Simulation summary

Task: estimate the SevenNet-0 (machine-learned potential) result for HfTiO4 (hafnium titanate) (space group Cmmm).
Answer: B0 207 GPa
Measurements on HfTiO4 (columbite-type (alpha-PbO2), disordered cations, Pbcn) find a bulk modulus of 147 GPa (ceramic, 300 K, high-pressure x-ray diffraction).

Q: What does GFN1-xTB (tight binding) give for 1T-niobium disulphide?
A: The B0 is 80 GPa.
Experiment gives NbS2 (phase not stated) a bulk modulus of 57 GPa.

Task: estimate the PET-OMat-S (machine-learned potential) result for MnFe6Ni (space group Pmm2).
Answer: B0 128 GPa

Task: estimate the SevenNet-l3i5 (machine-learned potential) result for ScAg2O4 (space group I4_1/a).
Answer: B0 135 GPa

Task: estimate the MACE-MPA-0 (machine-learned potential) result for ScNiLiAl (space group F-43m).
Answer: B0 81 GPa

Task: estimate the MACE-MPA-0 (machine-learned potential) result for Pt5Ag3 (space group R-3m).
Answer: B0 182 GPa

Task: estimate the DFT-PBEsol result for CsNaPo (space group P4/nmm).
Answer: B0 15 GPa

Task: estimate the HSE06+D3(BJ) result for C5H3At2N (space group Fmm2).
Answer: B0 12 GPa

Q: What does PET-MAD-S 1.6 (machine-learned potential) give for Sr5LaN4 (space group C2/m)?
A: The B0 is 46 GPa.

Q: What does MACE-MPA-0+D3(BJ) (machine-learned potential) give for Li2MgCdP2 (space group P-4m2)?
A: The B0 is 66 GPa.

Task: estimate the DFT (LDA) result for PbMgPF (space group P4/nmm).
Answer: B0 64 GPa

Task: estimate the DFT-PBEsol result for MgCdHg2Te4 (space group R3m).
Answer: B0 40 GPa